DFT results

We ran r2SCAN+U on CsNiO₂ (space group C2/m) and found that its volume is 21.9 Å³ per atom. We ran DFT-r2SCAN on kagome CoSn and found that its density is 8.62 g/cm³, its energy above competing phases is 52 meV/atom, its cohesive energy is 3.94 eV/atom and its states at Fermi level is 0.51 per eV per atom. When C₄PSi₃ (space group P4̄3m) is calculated with time-dependent r2SCAN, the main peak of electron energy loss by TDDFT is 23.1 eV. We ran G₀W₀@r2SCAN on Al₂TiO₅ (dialuminium titanium pentaoxide) (space group P1̄) and found that its theoretical band gap by G0W0 is 5.99 eV. We ran r2SCAN+rVV10 on Rb₄S₃Te₃ (space group P1) and found that its density is 4.00 g/cm³, its energy above competing phases is 18 meV/atom and its cohesive energy is 2.95 eV/atom. When As₄NiSe₈Tl₂ (space group P1̄) is calculated with r2SCAN+rVV10, the bulk modulus is 24 GPa. We ran DFT-r2SCAN on AlIr₄Ta₃ (space group P4/mmm) and found that its density is 18.25 g/cm³, its energy above competing phases is 6 meV/atom, its cohesive energy is 7.77 eV/atom and its states at Fermi level is 0.57 per eV per atom. We ran r2SCAN+rVV10, from the Fermi surface on F₆Hg₂Sb (space group I4/mmm) and found that its mean plasma frequency is 1.38 eV. When TlSbTe2 (space group R-3m) is calculated with rev-vdW-DF2, the volume is 33.8 Å³ per atom. In the lab, it shows a volume of 32.93 Å³/atom (diffraction). We ran Boltzmann equation in r2SCAN on open-framework elemental silicon (Si24) (space group Cmcm) and found that its share of the lattice thermal conductivity that is tunnelling between modes at 300 K by the Boltzmann equation in r2SCAN is 0.22 %, its ratio of the best direction's lattice thermal conductivity to the worst's at 300 K by the Boltzmann equation in r2SCAN is 2.58, its lattice thermal conductivity in its worst direction at 300 K by the Boltzmann equation in r2SCAN is 35.68 W/(m K), its mean width of the phonons, as a share of their frequency, at 300 K by the Boltzmann equation in r2SCAN is 0.33 % and its mean lattice thermal conductivity in r2SCAN at 300 K is 64.36 W/(m K). In the lab, Si (Fd-3m) shows a thermal conductivity of 150 W/(m K) (bulk). When Zn₂SiO₄ (zinc orthosilicate) (space group I4̄2d) (temperature: 300) is calculated with DFT-r2SCAN, the lattice thermal conductivity in its best direction at 300 K by the Boltzmann equation in r2SCAN is 11.00 W/(m K), the mean lattice thermal conductivity with one isotope of each element at 300 K by the Boltzmann equation in r2SCAN is 10.73 W/(m K), the share of the heat-carrying phonons' scattering that is by four-phonon collisions at 300 K by the Boltzmann equation in r2SCAN is 6.5 %, the free path beyond which half of the heat is carried at 300 K by the Boltzmann equation in r2SCAN is 80.8 nm, the lattice thermal conductivity along a at 300 K by the Boltzmann equation in r2SCAN is 10.21 W/(m K) and the lattice thermal conductivity along b at 300 K by the Boltzmann equation in r2SCAN is 10.21 W/(m K). When Ge₂InNaSn₃ (space group P2₁2₁2) is calculated with DFT-r2SCAN, the magnetic moment is 0.00 μB per atom.